DFT results

Crystal & Space group & experiment & Theory & Remark & Formation energy [eV/atom] \\
\hline
SnMoS2Se2 & P3m1 & - & rev-vdW-DF2 & - & -0.41 \\
Cr2PBr2I & Pmm2 & - & PET-OMat-S (machine-learned potential) & doubtful: it includes the strain energy of another functional's geometry & -0.37 \\
Au2Ag & P63/mmc & - & PBE & - & 0.02 \\
Na3LiFe4Se8 & P1 & - & PBEsol & doubtful: it includes the strain energy of another functional's geometry & -0.49 \\
Pb2OS & R-3m & - & LDA & - & -0.83 \\
Al4SnMgO8 & C2/m & - & SevenNet-l3i5 (machine-learned potential) & - & -2.40 \\
Zn2BeSe3 & Immm & - & PBEsol & - & -0.36 \\
In2NCl & R3m & - & PET-OMAD-S+D3(BJ) (machine-learned potential) & - & -0.17 \\
MoTiTe4 & C2/m & - & LDA & doubtful: it includes the strain energy of another functional's geometry & -0.37 \\
β-Ge3N4 & P6_3/m & Ge3N4 (phase not stated): formation enthalpy -68.2 kJ/mol (298 K) & PBE & - & -0.02 \\
TaSi7C8 & P3m1 & - & PBEsol & doubtful: it includes the strain energy of another functional's geometry & -0.15 \\
CsCl-type RuAl & - & formation enthalpy -109 kJ/mol (calorimetry) & SevenNet-0 (machine-learned potential) & - & -0.69 \\
GaAlIn2O6 & R3 & - & revPBE & doubtful: it includes the strain energy of another functional's geometry & -1.78 \\
Al2Ga5InTe8 & P3m1 & - & LDA & doubtful: it includes the strain energy of another functional's geometry & -0.30 \\
Al3NiPt & P3m1 & - & MACE-MPA-0 (machine-learned potential) & - & -0.79 \\
ScGa2AlO6 & Cm & - & r2SCAN & - & -2.81 \\